formula & symmetry & method & atomic volume [Å³ per atom] & experiment \\
\hline
CuAl4 & P4/nmm & DFT (r2SCAN) & 15 & - \\
WSbI & P63mc, #186 & r2SCAN+rVV10 & 25 & - \\
Pt2HgSb & Pbcm, #57 & DFT (r2SCAN) & 21 & - \\
Co3RhSn3Ge3Te6 & R-3 & DFT (r2SCAN) & 23 & - \\
famatinite-type InGa3N4 & - & DFT (r2SCAN) & 12 & - \\
K2FeV2O7 & P-421m & r2SCAN+U & 17 & - \\
TlV2O5 & P21/c, #14 & r2SCAN+U & 16 & - \\
YIn5As6 & Cm, #8 & DFT (r2SCAN) & 29 & - \\
HgS & C2/c & DFT (r2SCAN) & 25 & HgS (F-43m): volume = 25.05 Å³/atom (diffraction) \\
YVO4 & I41/amd, #141 & DFT (r2SCAN) & 13 & volume = 13.28 Å³/atom (diffraction) \\
Sc3Zr2N5 & I4/mmm & DFT (r2SCAN) & 12 & - \\
Hf2Si3 & I-4m2 & r2SCAN+rVV10 & 16 & - \\
Ga4GeS4 & I-4, #82 & r2SCAN+rVV10 & 22 & - \\
Sc4Zr2SiS5 & C2/m & DFT (r2SCAN) & 18 & - \\
NaCa2C6S2 & R3m, #160 & DFT (r2SCAN) & 15 & - \\
TiV2O7 & C2/c & r2SCAN+U & 10 & - \\